DFT results

Calculations on rhombohedral AsF₆Tl (R3̄, #148) with PET-OMat-S (machine-learned potential) yield an atomic volume of 16.8 Å³/atom.
With HSE06, we obtain for monoclinic thallium rubidium bismuth sulfide TlRbBi₂S₄ (C2, #5) a calculated Eg^dir of 1.738 eV.
Calculations on trigonal Cr₂S₃Se (P3m1, #156) (under 4 GPa) with r2SCAN+D3(BJ) yield a frequency of the lowest Γ-point optical mode (negative values denote imaginary frequencies) of 40.37 1/cm.
Calculations on rhombohedral O₂Si (R32, #155) (under 10 GPa) with HSE06 yield an atomic volume of 13.7 Å³/atom. Experimentally, O2Si (P3221) at ambient pressure has a volume of 12.56 Å³/atom (diffraction).
Calculations on rhombohedral CdGa₄P₄Se (R3m, #160) (uniaxially strained by -0.5% along [0001]) with r2SCAN+SOC yield an energy difference ΔE with respect to the unstrained lattice of 0.263 meV/atom and a σ (uniaxial, tension positive) of -0.774 GPa.
With PBEsol, we obtain for tetragonal Mg-Co-Ag compound Mg₂CoAg (P4/mmm, #123) a heat of formation of 0.02 eV/atom.
With RS-DDH, we obtain for monoclinic lanthanum sulfide La₂S₃ (C2/m, #12) a calculated electronic band gap of 3.42 eV. In the lab, La2S3 (phase not stated) shows a band gap of 2.8 eV.
Calculations on monoclinic NbPt₂S₆Se₂Ta (Cm, #8) (-4.5% biaxial strain in (001), no Poisson relaxation) with GFN1-xTB (tight binding) yield an electronic DOS in a window of about ±0.4 eV centered on the Fermi energy of 0.495 states/eV per atom, an energy difference ΔE with respect to the unstrained lattice of 31.08 meV/atom and a mean in-plane normal stress in the tension-positive convention of -8.022 GPa.
Calculations on trigonal scandium nitride Sc₃N₂ (P3̄m1, #164) ((0001) plane strained biaxially by +1%) with PBEsol yield a calculated electronic band gap of 0.00 eV.
Calculations on hexagonal Zr-Al compound ZrAl₂ (P6/mmm, #191) (uniaxially strained by -4.5% along [11̄00]) with PET-MAD-S 1.6 (machine-learned potential) yield an atomic volume of 17.6 Å³/atom.
With HSE06, we obtain for CaPdBi2O6 (R3) a calculated Eg^dir of 2.495 eV.
With PBEsol, we obtain for InSb-IV (Cmcm, #63) (uniaxially strained by -1.2% along [100]) a frequency of the lowest Γ-point optical mode (negative values denote imaginary frequencies) of 16.84 1/cm.
Calculations on gamma-O₂Te ([010]–[001] shear strain: +1.5%) with r²SCAN yield a mean NN distance of 1.875 angstrom, a minimum first-shell distance around O of 1.857 angstrom and a maximum first-shell bond length around oxygen of 2.079 angstrom.
Calculations on trigonal magnesium cadmium zinc oxide Mg₄CdZnO₆ (P3̄m1, #164) (uniaxially strained by -0.8% along [0001]) with M06-HF yield a calculated electronic band gap of 11.72 eV.
With HSE06, we obtain for rhombohedral Y-Ir-Ni compound Y₂IrNi₃ (R3̄m, #166) an electronic DOS in a window of about ±0.2 eV centered on the Fermi energy of 0.661 states/eV per atom.
With MACE-MPA-0 (machine-learned potential), we obtain for trigonal La-Mg-Zn-Al compound LaMgZn₂Al₂ (P3̄m1, #164) an atomic volume of 20.8 Å³/atom.